DFT results

V4O7 [P-1]
functional: revTPSS
unit-cell edge length a: 5.526 Å
b-axis lattice constant: 6.783 Å
c-axis length: 7.019 Å
α: 64.29 °
lattice angle β: 70.29 °
lattice angle γ: 75.03 °
lab value: a = 5.504 Å (four-circle X-ray diffraction, on the paper's own axes)

aragonite CCaO3 [Pnma, no. 62]
functional: BLYP
unit-cell edge length a: 5.906 Å
b-axis lattice constant: 5.046 Å
c-axis length: 8.088 Å
lab value: a = 5.748, b = 4.965, c = 7.964 Å (diffraction, on the paper's own axes)